Computed values

According to PBEsol, MgSiO3 (#167) has an ε(0) of 20.2. Measurements on MgSiO3 (phase not stated) find a static permittivity of 6 (ceramic, at 1 MHz).

According to AM05, w-BN (+0.75% shear strain between [11-20] and [0001]) has an orientationally averaged effective hole mass (harmonic average) of 0.690 m0, a strain energy Es of 0.344 meV/atom and a shear stress σs of 2.480 GPa.

At the PBEsol level, cuprite (Cu2O) (+1% biaxial strain in the (001) plane) shows a strain energy Es of 0.312 meV/atom and a direction-averaged in-plane stress σip (positive for tension) of 0.424 GPa.

According to AM05, rock-salt NbC (#225) (+1.6% biaxial strain in the (111) plane, other dimensions held) has a ρ0λ within the basal plane of 7.368 10⁻¹⁶ Ω m², a bulk resistivity × MFP, c direction of 7.082 10⁻¹⁶ Ω m², a strain energy Es of 12.51 meV/atom and a direction-averaged in-plane stress σip (positive for tension) of 11.16 GPa.

According to PBE, TaGa3 (I4/mmm) (on the lattice of TaAl3) (remark: doubtful) has an average band velocity magnitude at EF of 3.646 10⁵ m/s.

According to PBEsol, Mo2GeSi3 (P4mm) has a heat of formation of -0.50 eV/atom.

According to rev-vdW-DF2, ScAgSe2 (#164) has an orientationally averaged effective hole mass (harmonic average) of 0.264 m0.

At the PBE level, NbAs (I41md) (at 5 GPa) shows a calculated bandgap of 0.00 eV. In experiments on NbAs (I41md) at ambient pressure, the band gap is 0 eV (metallic, no gap).

At the PBEsol level, CaWO4 (#141) shows an elastic stiffness c33 of 147.7 GPa, an elastic stiffness c44 of 21.15 GPa, a Poisson's ratio νH in the Hill approximation of 0.346, a longitudinal sound velocity vl (polycrystalline) of 4.648 km/s, a transverse sound velocity vt of the polycrystalline aggregate of 2.253 km/s and a Debye temperature (elastic) of 305.8 K. In experiments on CaWO4 (tetragonal, I41/a), the Poisson's ratio is 0.31 (293 K, Hill average of single-crystal elastic constants), the longitudinal speed of sound is 4.697 km/s (293 K, Hill average of measured adiabatic single-crystal elastic constants), the transverse speed of sound is 2.472 km/s (293 K, Hill average of single-crystal elastic constants) and the Debye temperature is 348.1 K (295 K, from elastic constants, Hill average of single-crystal elastic constants).

At the HSE06@PBE level, K2MgCl4 (#139) shows a calculated Eg (direct) of 6.552 eV.

According to PBE, Pd2Si (#225) has an atomic volume of 15.7 Å³/atom. Measurements on Pd2Si (P-62m) find a volume of 13.94 Å³/atom (diffraction).

According to PBEsol, HfSiC2 (#160) (+2.4% biaxial strain in the (0001) plane) (remark: doubtful) has an orientationally averaged effective hole mass (harmonic average) of 1.098 m0.